DFT results

HSE06+D3(BJ) run on TaS2 [R3m], at 6 GPa finished: density of states within about 0.2 eV of the Fermi level = 0.555 states/eV per atom, mean Fermi velocity = 3.795 10⁵ m/s, shear modulus (Hill average) = 62.34 GPa, Young's modulus (Hill average) = 155.7 GPa, elastic constant C11 = 267.0 GPa, elastic constant C12 = 87.59 GPa
TM run on SrAu5Zn [I-4m2] finished: density of states within about 0.2 eV of the Fermi level = 0.394 states/eV per atom
r2SCAN+rVV10 run on Hf2VMoN2 [Amm2] finished: density of states within about 0.2 eV of the Fermi level = 0.643 states/eV per atom
DFT (PBEsol) run on PtAg3 [Pm-3m], +3.6% shear deformation between [001] and [110] finished: density of states within about 0.2 eV of the Fermi level = 0.284 states/eV per atom, mean Fermi velocity = 8.550 10⁵ m/s, energy relative to the unstrained cell = 3.991 meV/atom, shear stress = 2.344 GPa
MVS run on Co2HfSi2 [I4/mmm], +1% uniaxial strain along [110] finished: density of states within about 0.2 eV of the Fermi level = 0.570 states/eV per atom
rev-vdW-DF2 run on MoCo5Si4 [P4/mmm] finished: density of states within about 0.2 eV of the Fermi level = 0.695 states/eV per atom, spin polarisation near the Fermi level = -0.18 %, largest spin moment on one atom = 0.447 μB
r2SCAN+D3(BJ) run on TaMoN2 [P-6m2] finished: density of states within about 0.2 eV of the Fermi level = 0.453 states/eV per atom, mean Fermi velocity = 4.749 10⁵ m/s
vdW-DF-C09 run on ZrIrCuIn [F-43m] finished: density of states within about 0.2 eV of the Fermi level = 0.695 states/eV per atom, mean Fermi velocity = 3.735 10⁵ m/s, shear modulus (Hill average) = 45.21 GPa, Young's modulus (Hill average) = 124.8 GPa, elastic constant C11 = 199.3 GPa, elastic constant C12 = 160.3 GPa
MS-B86bl run on triiron aluminide (Fe3Al) [Fm-3m], +1.5% strain applied along the [110] axis (remark: doubtful: the cells may differ in a second way, such as a distortion that only some of them made, so their differences needn't come from the stated change) finished: density of states within about 0.2 eV of the Fermi level = 0.688 states/eV per atom, mean Fermi velocity = 3.254 10⁵ m/s, spin polarisation near the Fermi level = -44.12 %, largest spin moment on one atom = 2.426 μB, energy relative to the unstrained cell = -14.53 meV/atom, uniaxial stress, positive in tension = -7.518 GPa; vs experimental value: unstrained Fe3Al (Fm-3m): ordered moment 1.5 μB (for Fe)
HSE06 hybrid DFT run on Ca6Mg2N [Fm-3m] finished: density of states within about 0.2 eV of the Fermi level = 0.670 states/eV per atom
DFT (PBEsol) run on V2WSi6 [C222], +2% strain applied along the [001] axis finished: density of states within about 0.2 eV of the Fermi level = 0.522 states/eV per atom, energy relative to the unstrained cell = 6.390 meV/atom, uniaxial stress, positive in tension = 7.624 GPa
DFT-LDA run on Mn2Ga2Si [P-3m1], -3% equibiaxial strain in (0001) finished: density of states within about 0.2 eV of the Fermi level = 0.834 states/eV per atom, spin polarisation near the Fermi level = -19.69 %, largest spin moment on one atom = 1.221 μB, magnetocrystalline anisotropy (positive for an easy axis) = 0.082 meV/atom, magnetocrystalline anisotropy per volume (positive for an easy axis) = 1.037 MJ/m³, orbital moment of the most magnetic element = 0.030 μB
vdW-DF-cx run on W4IrPt3 [Fmm2] finished: density of states within about 0.2 eV of the Fermi level = 0.571 states/eV per atom
HISS run on Mg5Zn [Amm2], +1% equibiaxial strain in (100) finished: density of states within about 0.2 eV of the Fermi level = 0.305 states/eV per atom, energy relative to the unstrained cell = 1.324 meV/atom, mean in-plane stress, positive in tension = 0.893 GPa
HSE06 hybrid DFT run on RuCo2NiAl2 [P3m1], P = 5 GPa finished: density of states within about 0.2 eV of the Fermi level = 0.273 states/eV per atom, spin polarisation near the Fermi level = -20.17 %, largest spin moment on one atom = 1.607 μB
DFT (PBEsol) run on Y3Pt2Ag3 [P-62m] finished: density of states within about 0.2 eV of the Fermi level = 0.675 states/eV per atom